Task: estimate the DFT-PBE result for zinc incorporated on the mercury sublattice (Zn_Hg) (site 2 of 2) in a sheet of Hg6Si2O7 (with 16.7% zinc).
Answer: computed largest E_g near the Fermi energy 2.017 eV and computed gap between the highest occupied and lowest unoccupied levels 2.017 eV

Q: What does HSE06@PBE give for a neutral missing selenium atom (v_Se) (next to 3 Mo) in ordered W0.5Mo0.5Se2 [P-6m2, no. 187] (24-atom simulation cell)?
A: The computed largest E_g near the Fermi energy is 0.734 eV and the computed gap between the highest occupied and lowest unoccupied levels is 0.734 eV.
In experiments on W0.5Mo0.5Se2 (monolayer, P63/mmc), the optical gap is 1.57 eV (monolayer, 300 K, photoluminescence).

Task: estimate the DFT-PBEsol result for a neutral Hf vacancy (next to 5 S and 1 Se) in a sheet of Hf2S3Se (36-atom cell).
Answer: computed largest E_g near the Fermi energy 1.179 eV and computed gap between the highest occupied and lowest unoccupied levels 1.179 eV

Task: estimate the DFT (LDA) result for germanium incorporated on the boron sublattice (Ge_B) in Li3BS3 [Pnma, no. 62] (1-in-4 replacement).
Answer: computed largest E_g near the Fermi energy 1.607 eV and computed gap between the highest occupied and lowest unoccupied levels 0.236 eV

Q: What does revPBE+D3(BJ) give for eitelite Na2MgC2O6?
A: The computed largest E_g near the Fermi energy is 4.641 eV and the computed gap between the highest occupied and lowest unoccupied levels is 4.641 eV.

Q: What does SCAN give for neutral interstitial silicon (Si_i) in Mg4GeSiO8 [P3m1, no. 156] (28-atom simulation cell)?
A: The computed largest E_g near the Fermi energy is 2.200 eV and the computed gap between the highest occupied and lowest unoccupied levels is 1.252 eV.

Q: What does DFT-PBE give for scandium incorporated on the aluminum sublattice (Sc_Al) (site 1 of 3) in GaAl2N3 [Pmmm, no. 47] (1-in-16 replacement)?
A: The computed largest E_g near the Fermi energy is 1.650 eV and the computed gap between the highest occupied and lowest unoccupied levels is 1.650 eV.
When GaAl2N3 (alloy, P63mc) is measured, the band gap is 4.87 eV (film, optical transmittance and reflectance).

Task: estimate the DFT (LDA) result for Y3ScO6 [R3, no. 146].
Answer: computed largest E_g near the Fermi energy 4.492 eV and computed gap between the highest occupied and lowest unoccupied levels 4.492 eV

Task: estimate the DFT-PBE result for ordered In0.25Ga0.75Se [P2_1/m, no. 11].
Answer: computed largest E_g near the Fermi energy 0.684 eV and computed gap between the highest occupied and lowest unoccupied levels 0.684 eV

Q: What does hybrid DFT (HSE06) give for TiGeSi2O8 [Immm]?
A: The computed largest E_g near the Fermi energy is 3.424 eV and the computed gap between the highest occupied and lowest unoccupied levels is 3.424 eV.

Q: What does DFT-PBEsol give for nitrogen incorporated on the oxygen sublattice (N_O) (5-fold site) in RbLaTiO4 [I4mm, no. 107] (1-in-20 replacement)?
A: The computed largest E_g near the Fermi energy is 2.102 eV and the computed gap between the highest occupied and lowest unoccupied levels is 0.000 eV.

Task: estimate the DFT-PBEsol result for PbTiO3 [P4mm].
Answer: computed largest E_g near the Fermi energy 1.370 eV and computed gap between the highest occupied and lowest unoccupied levels 1.370 eV

Q: What does HSE06@PBE give for cesium incorporated on the potassium sublattice (Cs_K) (20-fold site) in K3NaS2O8 [P-3m1, no. 164] (1-in-9 replacement)?
A: The computed largest E_g near the Fermi energy is 7.317 eV and the computed gap between the highest occupied and lowest unoccupied levels is 7.317 eV.

Q: What does DFT-PBE give for MgCdSTe [Cm, no. 8] (biaxially strained by -0.5% in the ordered crystal's own (11-20) plane)?
A: The computed largest E_g near the Fermi energy is 0.762 eV and the computed gap between the highest occupied and lowest unoccupied levels is 0.762 eV.

Q: What does PBE0@PBE give for neutral interstitial oxygen (O_i) in YLuCl6 [P-6, no. 174] (24-atom simulation cell)?
A: The computed largest E_g near the Fermi energy is 5.931 eV and the computed gap between the highest occupied and lowest unoccupied levels is 5.931 eV.

Q: What does DFT-PBE give for germanium incorporated on the aluminum sublattice (Ge_Al) in MgScAlO4 [R3m, no. 160] (+0.5% biaxial strain in the (0001) plane (indexed on the ordered cell), 1 in 4)?
A: The computed largest E_g near the Fermi energy is 2.510 eV and the computed gap between the highest occupied and lowest unoccupied levels is 0.000 eV.

Task: estimate the HSE06@PBE result for WMo3S8 [P-6m2].
Answer: computed largest E_g near the Fermi energy 1.412 eV and computed gap between the highest occupied and lowest unoccupied levels 1.412 eV

Task: estimate the DFT-PBEsol result for neutral interstitial neon (Ne_i) in Cs2SnI6 double perovskite (36-atom simulation cell).
Answer: computed largest E_g near the Fermi energy 1.856 eV and computed gap between the highest occupied and lowest unoccupied levels 0.021 eV

Task: estimate the hybrid DFT (HSE06) result for Ga5AlN6 [P31m, no. 157].
Answer: computed largest E_g near the Fermi energy 3.591 eV and computed gap between the highest occupied and lowest unoccupied levels 3.591 eV

Q: What does HSEsol give for Bi substituting for Cd in ZnCdTe2 [P-4m2] (12.5% Bi)?
A: The computed largest E_g near the Fermi energy is 1.300 eV, the computed gap between the highest occupied and lowest unoccupied levels is 0.000 eV, the total spin moment per cell is 0.998 μB and the maximum atom-resolved spin moment is 0.027 μB.

Task: estimate the DFT-PBE result for a 2D sheet of GaSe.
Answer: computed largest E_g near the Fermi energy 1.796 eV and computed gap between the highest occupied and lowest unoccupied levels 1.796 eV

Q: What does revPBE give for neutral antisite aluminum on the gallium sublattice (Al_Ga) (site 1 of 6) in Ga6AlAs7 [Cm, no. 8] (42-atom simulation cell)?
A: The computed largest E_g near the Fermi energy is 0.939 eV and the computed gap between the highest occupied and lowest unoccupied levels is 0.939 eV.

Task: estimate the HSE06+D3(BJ) result for Se substituting for I (4-fold site) in BaI2 [P-62m] (8.33% Se).
Answer: computed largest E_g near the Fermi energy 1.999 eV, computed gap between the highest occupied and lowest unoccupied levels 1.703 eV, total spin moment per cell 1 μB and maximum atom-resolved spin moment 0.418 μB

Q: What does DFT-PBEsol give for a neutral missing yttrium atom (v_Y) (site 2 of 3) in Y3Sc4InN8 [Pmmm, no. 47] (32-atom simulation cell) (remark: doubtful: the moment doesn't fit the electron count, so bands are partly filled on this k-mesh)?
A: The computed largest E_g near the Fermi energy is 0.713 eV and the computed gap between the highest occupied and lowest unoccupied levels is 0.000 eV.